Simulation summary

PET-MAD-S 1.6 (machine-learned potential) run on trigonal Al₂As₂GaP (P3m1) finished: E_f = -0.59 eV/atom
SevenNet-0 (machine-learned potential) run on monoclinic Cr₂S₄Ti (C2/m), under uniaxial strain of +1% in the [001] direction finished: cell volume per atom = 17.1 A^3/atom
LDA run on monoclinic C₂SiTa (Pm), +1% isotropic strain within the (001) plane finished: a-axis lattice constant = 5.711 Å, b = 3.214 Å, unit cell dimension c = 13.04 Å, density ρ = 8.084 g/cm³, avg. NN distance rNN = 1.925 Å, minimum distance from Si to its nearest neighbors = 1.854 Å
rigid-ion Morse (force field) run on monoclinic zinc metasilicate (Cm), +1% isotropic strain within the (001) plane finished: cell volume per atom = 10.2 A^3/atom [measured: unstrained ZnSiO3 (C2/c): volume 11.05 Å³/atom (diffraction)]
LDA run on rock-salt mercury telluride finished: DOS within ~0.2 eV of EF = 0.530 states/eV per atom, mean magnitude of the group velocity on the Fermi surface = 8.331 10⁵ m/s, polycrystalline shear modulus in the Voigt-Reuss-Hill approximation = 24.75 GPa, VRH Young's modulus = 66.93 GPa, C12 = 42.76 GPa, C44 = 15.10 GPa [measured: HgTe (F-43m): shear modulus 14.6 GPa (290 K, Hill average from single-crystal stiffnesses), Young's modulus 39.4 GPa (290 K, Hill average from single-crystal stiffnesses)]
RPBE run on Cl₆FeV, sheet, lattice fixed to that of VFeBr₆ finished: E_vac − EF = 6.37 eV
HSE06@PBE run on tetragonal hafnium oxide, P = 10 GPa finished: calculated bandgap = 6.40 eV [measured: HfO2 (phase not stated) at ambient pressure: band gap 5.68 eV (approximate value)]
PBE run on tetragonal silicon diselenide (I4̄2d) finished: compression modulus = 19 GPa
PBE+D3(BJ) run on monoclinic Se₈TaTiZr₂ (C2/m), -1.5% isotropic strain within the (100) plane finished: largest Se–ligand distance in the first coordination shell = 2.655 Å, perpendicular strain ε⊥ along the (100) normal = 0.577 %
r2SCAN run on Bi2FeAlO6 (P4/mmm) finished: DOS within ~0.2 eV of EF = 0.120 states/eV per atom, spin polarization near the Fermi level = -28.10 %
PBE run on ordered In₀.₇₅Ga₀.₂₅Te, sheet, strained +3% along both in-plane axes (remark: doubtful) finished: strain energy = 10.57 meV/atom
EAM (force field) run on tetragonal Cu₃Pt₂ (I4/mmm) finished: compression modulus = 152 GPa
MACE-MPA-0 (machine-learned potential) run on monoclinic O₄RuTi (P2₁/c) (remark: without LO-TO splitting) finished: maximum zone-center phonon frequency (no LO-TO splitting) = 609 cm⁻¹
PBEsol run on trigonal CGe₂Si₂Ta (P3m1) finished: cell volume per atom = 15.4 A^3/atom
PET-OMat-S (machine-learned potential) run on hexagonal LaLiNi (P6̄2m) (remark: without LO-TO splitting) finished: maximum zone-center phonon frequency (no LO-TO splitting) = 373 cm⁻¹
LDA run on tetragonal Ca₂O₆ScTa (P4/mmm) finished: lowest optical phonon frequency at Γ (imaginary shown as negative) = -143.6 cm⁻¹, average electronic part of the relative permittivity = 4.923
PBE run on orthorhombic SeTeW (Pnma) (remark: doubtful: it includes the strain energy of another functional's geometry) finished: ΔE vs. Pnnm order = -0.223 meV/atom
PET-OMat-S (machine-learned potential) run on orthorhombic Ta₆W (Fmmm) finished: polycrystalline shear modulus in the Voigt-Reuss-Hill approximation = 42.30 GPa, VRH Young's modulus = 118.4 GPa, Poisson's ratio (Voigt–Reuss–Hill average) = 0.400, polycrystalline longitudinal elastic wave velocity vl = 3.881 km s⁻¹, vt (polycrystal) = 1.586 km s⁻¹, ΘD (elastic) = 204.3 K
SevenNet-l3i5 (machine-learned potential) run on Mo4FeNiB4 (C2/m) finished: E_f = -0.50 eV/atom
PBEsol run on Cu2AgAl2 (R-3m) finished: DOS within ~0.2 eV of EF = 0.280 states/eV per atom, unscreened plasma energy averaged over polarisation directions = 6.809 eV, intraband plasma frequency ωp (E ∥ ab) = 6.506 eV, intraband plasma frequency ωp (E ∥ c) = 7.378 eV, orientationally averaged ρλ figure of merit = 10.72 10⁻¹⁶ Ω m², in-plane ρλ product = 10.77 10⁻¹⁶ Ω m²
r2SCAN run on Sn2PtS4Se2, sheet, -0.8% biaxial strain in its plane finished: ionization energy = 6.51 eV
PBEsol run on monoclinic Hf₃O₈V (C2/m), under uniaxial strain of +3% in the [010] direction finished: cell volume per atom = 11.9 A^3/atom
PBEsol run on MnS (P63/mmc) finished: cell volume per atom = 13.4 A^3/atom [measured: MnS (F-43m): volume 21.95 Å³/atom (diffraction)]
PET-OMat-S (machine-learned potential) run on rhombohedral MgNi₄S₆ (R3̄) finished: cell volume per atom = 14.8 A^3/atom
PBE run on PbCaZrNbO6 (F-43m) finished: E_f = -2.58 eV/atom
PBE run on GdScO3 (Pnma), +3% uniaxial strain along [100], other dimensions held (remark: doubtful) finished: conduction-band effective mass = 4.68 mₑ
PBE run on monoclinic CuMgO₂ (Pm) finished: density ρ = 4.008 g/cm³, avg. NN distance rNN = 1.953 Å, a-axis lattice constant = 5.286 Å, b = 3.298 Å, unit cell dimension c = 11.39 Å, interaxial angle β in the conventional cell = 90.84 °
PBEsol run on trigonal CaMn₂Sb₂ (P3̄m1), -2.4% biaxial (0001) strain at constant perpendicular cell length finished: avg. NN distance rNN = 2.672 Å, minimum distance from Sb to its nearest neighbors = 2.566 Å, largest Sb–ligand distance in the first coordination shell = 2.658 Å
PBE run on trigonal CrFeTe₂ (P3̄m1) (remark: doubtful: it includes the strain energy of another functional's geometry) finished: E_f = 0.06 eV/atom
PET-OMAD-S (machine-learned potential) run on Ge2Si (C2/m), -0.5% biaxial strain in the (010) plane finished: strain energy = 0.509 meV/atom, direction-averaged in-plane stress σip (positive for tension) = -0.758 GPa
LDA run on Nb2IrCo5 (Amm2) finished: DOS within ~0.2 eV of EF = 0.893 states/eV per atom
r2SCAN run on orthorhombic GeHf₃O₈ (Cmmm), P = 12 GPa finished: conduction-band effective mass = 0.73 mₑ